Computed values

Pd2B (P63/mmc)
functional: PET-OMat-S (machine-learned potential)
volume: 12.7 Å³ per atom
experiment: Pd2B (Pnnm): volume 12.47 Å³/atom (diffraction)

Rh4Sn3Pb5 (P-43m)
functional: SevenNet-l3i5 (machine-learned potential)
volume: 24.1 Å³ per atom